Calculations on tetragonal Au2RhSc in P4/mmm with BEEF-vdW yield a frequency of the lowest Γ-point optical mode (negative values denote imaginary frequencies) of 85.98 cm^-1.

With hybrid DFT (HSE06), we obtain for hexagonal Al3Cu2PtZr3 in P-62m a bulk modulus B0 of 140 GPa.

With HISS, we obtain for monoclinic ordered Hf0.5Zr0.5V5 in C2/m a density of states within about 0.4 eV of the Fermi energy of 1.029 states/eV per atom.

Calculations on CoAs2 in P21/c (+1% uniaxial strain along [010]) with DFT (r2SCAN) yield a lattice constant a of 5.879 angstrom, a unit-cell parameter b of 5.905 angstrom, a c-axis lattice parameter of 5.928 angstrom, a calculated density of 7.483 g cm⁻³, a mean nearest-neighbour distance of 2.332 angstrom and a distance from cobalt to the closest atom in its first coordination shell of 2.303 angstrom. Experiment gives CoAs2 (P21/c) a = 5.911, b = 5.868, c = 5.959 Å (powder, on the paper's own axes). Experiment gives unstrained CoAs2 (P21/c) a density of 7.2 g/cm³.

Calculations on monoclinic ordered Sn0.5Ge0.5Se0.5Te0.5 in P2_1/m (uniaxial strain ε = -1% along [010]) with r2SCAN+rVV10 yield a longest Te–X distance (X = first-shell neighbor) of 2.911 angstrom and an average transverse strain of 0.444 %.

With DFT-PBEsol, we obtain for rhombohedral CoF6Mn in R-3 (remark: not the ground state) a frequency of the lowest Γ-point optical mode (negative values denote imaginary frequencies) of 103.9 cm^-1.

With DFT (r2SCAN), we obtain for MoP in P-6m2 (-3% biaxial strain in the (11-20) plane) (remark: without LO-TO splitting) a top zone-centre optical mode of 437 cm^-1. In the lab, unstrained MoP (P-6m2) shows a highest zone-centre phonon of 409 cm⁻¹ (single crystal, Raman at room temperature).

Calculations on Mg2PbSnTe4 in Pmm2 with DFT-PBEsol yield an isotropic aggregate VS of 2.034 km/s and an elastic Debye temperature θD of 218.7 K.